Calculated properties

DFT-LDA gives AgAlO2 (space group P63/mmc) (+2.4% biaxial strain in the (11-20) plane) a computed band gap of 1.39 eV. When unstrained AgAlO2 (Pna21) is measured, the band gap is 2.83 eV.

HSE predicts that NbVZr$_{2}$Ti$_{4}$As$_{4}$ (space group Amm2) has a computed band gap of 0.00 eV.

DFT-LDA predicts that Zn$_{4}$ScAlO$_{7}$ (space group P6$_{3}$/mmc) has a computed band gap of 1.87 eV.

GGA-PBEsol predicts that Np$_{2}$Te$_{5}$ (space group P4$_{2}$/nmc) has a computed band gap of 0.00 eV.

HSE gives Y3BiO6 (space group R-3) a computed band gap of 3.87 eV.

v2-sregTM predicts that RuIrCuZn (space group F-43m) (on the lattice of FeIrCuZn) has a computed band gap of 0.00 eV.

B1WC gives Ag$_{2}$InSbSe$_{4}$ (space group Ama2) a computed band gap of 1.75 eV.

rSCAN gives InK2AsI6 (space group R3) a computed band gap of 0.71 eV.